First-principles data

Compound; Space group; System; lab value; Method; Remark; Bulk modulus [GPa]
sphalerite-type cadmium selenide; -; -; CdSe (wurtzite, P63mc): bulk modulus = 53 GPa; r2SCAN; -; 52
cubic calcium titanium oxide (CaTiO₃); Pm3̄m; on the lattice of SrTiO3; unstrained CaTiO3 (Pnma): bulk modulus = 176 GPa; optB88-vdW; -; 151
rock-salt zirconium mononitride; Fm3̄m; -; bulk modulus = 248 GPa; MACE-MPA-0 (machine-learned potential); -; 250
trigonal Bi₂Ga₂InSb; P3m1; -; -; PET-OMAD-S (machine-learned potential); -; 40
Na2Te; Fm-3m; -; -; LDA; -; 23
Sr2WReO6; Fm-3m; -; -; SevenNet-l3i5 (machine-learned potential); -; 169
orthorhombic selenium (Se); Pmma; -; Se (P3121): bulk modulus = 9.097 GPa; r²SCAN+D3(BJ); -; 37
MgAl3; Cmmm; -; -; WC; -; 67
stishovite (SiO2); P42/mnm; -; bulk modulus = 300 GPa (polycrystal, ultrasonic velocities and Archimedes density); PET-OMAD-S (machine-learned potential); -; 281
orthorhombic ordered Ta₀.₅Nb₀.₅MoP₂; Pmm2; -; -; MACE-MPA-0 (machine-learned potential); -; 220
monoclinic AlAs₅Ga₆P₂; Cm; -; -; GFN1-xTB (tight binding); -; 58
cubic iron (Fe); Fm3̄m; -; Fe (Im-3m): bulk modulus = 168 GPa (293 K); PBEsol; doubtful; 298
sanmartinite (zinc tungstate); -; -; bulk modulus = 145 GPa (wolframite, powder, high-pressure x-ray diffraction); rVV10; -; 145
hexagonal Cr₃Fe₃Sn₂; P6̄m2; -; -; PET-OMat-S (machine-learned potential); -; 119
orthorhombic zirconium orthosilicate (ZrSiO₄); Cmmm; -; ZrSiO4 (zircon, I41/amd): bulk modulus = 227.9 GPa (single crystal, 298 K, adiabatic, nonmetamict); PBE; -; 231
triclinic ordered Ga₄Sn₀.₅Ge₀.₅O₈; P1̄; -; -; GFN1-xTB (tight binding); -; 109
zinc-blende Sn₀.₅Ge₀.₅; -; -; -; PBEsol; -; 52
rhombohedral ordered Mg₀.₅Zn₀.₅Se; R3̄m; -; -; PBE; doubtful: the cell is unstable against strain in DFT; 66
cubic CdCs₂H₆Pb; Fm3̄m; -; -; PBEsol; -; 32
CdHgZnSe3; Imm2; -; -; Stillinger-Weber (force field); -; 57
PdCuSn8; C222; -; -; PET-OMat-S (machine-learned potential); -; 47
argutite (germania); -; -; bulk modulus = 258 GPa (rutile, K' assumed 7); MACE-MPA-0 (machine-learned potential); -; 204
trigonal GeSSe; P3m1; -; -; PET-OMat-S+D3(BJ) (machine-learned potential); -; 37
rhombohedral Ge₂PbSn; R3m; -; -; MACE-MPA-0 (machine-learned potential); -; 37
monoclinic ordered In₀.₅Ga₀.₅Sb; Cm; Cm order with 54% unlike pairs; -; MACE-MPA-0 (machine-learned potential); -; 45
Cu3Au-type Ir₃Zr; -; -; -; PBE; -; 271
LiPdGa6; P4/mmm; -; -; MACE-MPA-0 (machine-learned potential); doubtful: it relaxed to a cell whose proportions differ from the given one's by over 8%; 53
tetragonal GaN₄Sc₂Y; I4/mmm; -; -; r²SCAN+D3(BJ); -; 201
tetragonal La₂MnO₁₀Ti₃; I4̄m2; -; -; SevenNet-0 (machine-learned potential); -; 131
Nb3P; I-42m; -; -; PET-OMat-S (machine-learned potential); -; 191
cubic Lu₃N₄Zr; Pm3̄m; -; -; PET-OMAD-S (machine-learned potential); -; 216
tetragonal ordered GaP₀.₇₅As₀.₂₅; I4̄2m; -; -; PET-OMAD-S (machine-learned potential); -; 74